{"compound": "Ni5Cu2Au2", "space_group": "Immm", "method": "PET-OMat-S (machine-learned potential)", "volume [Å³ per atom]": 12.6}
{"compound": "NaCdF3", "space_group": "R3c", "system": "+1% uniaxial strain parallel to [11-20]", "method": "GGA-PBEsol", "volume [Å³ per atom]": 14.4}
{"compound": "Sc2Si4O11", "space_group": "P-1", "method": "DFT-LDA", "volume [Å³ per atom]": 13.7}
{"compound": "ScAg2O4", "space_group": "I41/a", "system": "-1% isotropic strain within the (001) plane", "method": "r²SCAN", "volume [Å³ per atom]": 11.4}
{"compound": "Pd2MnGa", "space_group": "Fm-3m", "system": "at 10 GPa", "method": "MACE-MPA-0 (machine-learned potential)", "volume [Å³ per atom]": 14.1}
{"compound": "ScFeC2", "space_group": "Amm2", "system": "-0.8% biaxial strain in the (001) plane", "method": "DFT-LDA", "volume [Å³ per atom]": 9.8}
{"compound": "delafossite PdCoO2", "space_group": "R-3m", "system": "+1% uniaxial strain along [0001]", "method": "MACE-MPA-0 (machine-learned potential)", "volume [Å³ per atom]": 11.0}
{"compound": "CdSn2Se2Te", "space_group": "Fmmm", "method": "PET-OMat-S (machine-learned potential)", "volume [Å³ per atom]": 28.3}
{"compound": "Ga7N2P5", "space_group": "I-4m2", "method": "PET-OMat-S (machine-learned potential)", "volume [Å³ per atom]": 17.9}
{"compound": "WRu4Al3", "space_group": "I4/mmm", "method": "PET-OMat-S (machine-learned potential)", "volume [Å³ per atom]": 13.9}
{"compound": "ZnSnP14", "space_group": "Pnma", "system": "+3% uniaxial strain parallel to [010]", "method": "HSE", "volume [Å³ per atom]": 21.5}
{"compound": "TlOI", "space_group": "Pmmn", "method": "HSE06+D3(BJ)", "volume [Å³ per atom]": 24.6}
{"compound": "rocksalt mercuric sulfide", "space_group": "Fm-3m", "method": "HSE", "volume [Å³ per atom]": 20.9, "lab value": "HgS (F-43m): volume 25.05 Å³/atom (diffraction)"}
{"compound": "GeSiC", "space_group": "Ima2", "method": "HSE", "volume [Å³ per atom]": 13.5}
{"compound": "Ba6Cu5O15", "space_group": "R32", "method": "GGA-PBEsol", "volume [Å³ per atom]": 14.0}
{"compound": "Y2S2Se", "space_group": "C2", "method": "SOGGA11", "volume [Å³ per atom]": 28.0}
{"compound": "MgNbFe2", "space_group": "Fm-3m", "method": "AM05", "volume [Å³ per atom]": 13.3}
{"compound": "molybdenum diarsenide", "space_group": "C2/m", "system": "+3.6% isotropic strain within the (001) plane", "method": "PET-OMAD-S (machine-learned potential)", "volume [Å³ per atom]": 17.3, "lab value": "unstrained MoAs2 (C2): volume 16.77 Å³/atom (diffraction)"}
{"compound": "SnSSe", "space_group": "P63mc", "system": "+1% isotropic strain within the (0001) plane", "method": "PET-OMat-S+D3(BJ) (machine-learned potential)", "volume [Å³ per atom]": 24.5}
{"compound": "epsilon-Ag3Sn", "system": "-1% isotropic strain within the (100) plane", "method": "PET-OMat-S (machine-learned potential)", "volume [Å³ per atom]": 19.3, "lab value": "unstrained Ag3Sn (Pmmn): volume 18.49 Å³/atom (diffraction)"}
{"compound": "manganese monogermanide", "space_group": "P6/mmm", "system": "moments aligned ferromagnetically", "method": "r²SCAN", "volume [Å³ per atom]": 15.2}
{"compound": "Ti2W2C3", "space_group": "R3m", "method": "MACE-MPA-0 (machine-learned potential)", "volume [Å³ per atom]": 11.2}
{"compound": "BeCu2PbSe4", "space_group": "Aem2", "method": "GGA-PBEsol", "volume [Å³ per atom]": 21.9}
{"compound": "Cs2Rb2HgSb2", "space_group": "R-3m", "system": "+2% isotropic strain within the (0001) plane", "method": "r²SCAN", "volume [Å³ per atom]": 54.6}